Computed values

According to DFT-LDA, CdZnAl4O8 in R3m has a volume of 9.9 Å^3/atom.

At the optPBE-vdW level, NiPdFe2Mn2 in P2/m shows a volume of 13.2 Å^3/atom.

According to PET-MAD-S 1.6 (machine-learned potential), wurtzite MgTe ((0001) in-plane biaxial strain of +1.5%) has a volume of 34.4 Å^3/atom. Experimentally, unstrained MgTe (P63mc) has a volume of 33.00 Å³/atom (diffraction).

According to vdW-DF3-opt1, SnCa2O4 in Pbam has a volume of 13.0 Å^3/atom. Measurements on SnCa2O4 (Pbam) find a volume of 13.02 Å³/atom (diffraction).

According to GGA-PBEsol, Bi4Ga4CdO in R3m has a volume of 28.5 Å^3/atom.

According to GGA-PBEsol, ordered In0.75Ga0.25Bi in P-43m has a volume of 36.4 Å^3/atom.

According to DFT-LDA, MgS in P4/nmm has a volume of 19.0 Å^3/atom. As measured, MgS (Fm-3m) has a volume of 17.61 Å³/atom (diffraction).

At the r²SCAN level, Ca4P2O in I4/mmm shows a volume of 21.8 Å^3/atom.

At the PET-MAD-S 1.6 (machine-learned potential) level, W2BiCuO8 in P1 ((001) in-plane biaxial strain of +1%) shows a volume of 13.4 Å^3/atom. In experiments on unstrained W2BiCuO8 (P1), the volume is 13.12 Å³/atom (diffraction).

According to DFT-LDA, WCdBa2O6 in I4/m (at 6 gigapascals) has a volume of 13.5 Å^3/atom.

At the GFN1-xTB (tight binding) level, Si3CGe2 in I-4m2 (uniaxial [110] strain of -3.6%) shows a volume of 18.1 Å^3/atom.

According to PET-OMat-S (machine-learned potential), Hf2SiGeO8 in I-4m2 has a volume of 11.4 Å^3/atom.

At the r²SCAN level, CaAl2As2 in R-3m shows a volume of 23.3 Å^3/atom.

According to r²SCAN, LuSbO4 in Cmmm has a volume of 12.9 Å^3/atom.

According to r²SCAN, ordered Si0.5Ge0.5O2 in P2/c has a volume of 8.4 Å^3/atom.

According to r²SCAN, chalcopyrite CdGeAs2 in I-42d (uniaxial [110] strain of -3%) has a volume of 24.9 Å^3/atom.

At the DFT-LDA level, Cs2KAlH6 in Fm-3m shows a volume of 15.7 Å^3/atom.

According to PET-MAD-S 1.6+D3(BJ) (machine-learned potential), TeAsI in P3m1 has a volume of 32.0 Å^3/atom.

According to BEEF-vdW, D022 Pt3V in I4/mmm has a volume of 15.2 Å^3/atom. In experiments on Pt3V (I4/mmm), the volume is 14.58 Å³/atom (diffraction).

At the HSE level, Ru in R-3m shows a volume of 13.2 Å^3/atom. As measured, Ru (P63/mmc) has a volume of 13.57 Å³/atom (diffraction).

At the PET-OMAD-S (machine-learned potential) level, Al2B4N5Sb in R3 shows a volume of 9.7 Å^3/atom.

According to HISS, InTeS in Cmcm (at 4.5 GPa) has a volume of 24.2 Å^3/atom.

According to WC, PtIn2 in Fm-3m (+1.5% uniaxial strain along [110]) has a volume of 22.1 Å^3/atom. In the lab, unstrained PtIn2 (Fm-3m) shows a volume of 21.37 Å³/atom (diffraction).

At the DFT-LDA level, AgCl3 in R-3m (remark: doubtful: it relaxed to a cell whose proportions differ from the given one's by over 8%) shows a volume of 23.5 Å^3/atom.

At the HSE level, In3NPAs in Cm shows a volume of 22.5 Å^3/atom.

According to GGA-PBEsol, Na2Cs2SeTe in P4mm has a volume of 35.8 Å^3/atom.

At the BEEF-vdW level, ZnAuCsTeSe in C2/m shows a volume of 34.6 Å^3/atom.

At the vdW-DF3-opt2 level, SnNi2Sb in P-6m2 ((0001) in-plane biaxial strain of -1.2%) shows a volume of 16.8 Å^3/atom.

At the r²SCAN level, LaLuO3 in R-3 shows a volume of 15.5 Å^3/atom.

According to PET-OMat-S (machine-learned potential), CdCrF6 in R-3 has a volume of 15.3 Å^3/atom. As measured, it has a volume of 13.42 Å³/atom (diffraction).

At the GGA-PBEsol level, Co3CdGe2 in P6/mmm shows a volume of 14.2 Å^3/atom.

At the HSE level, SnGe3O8 in R-3 shows a volume of 9.1 Å^3/atom.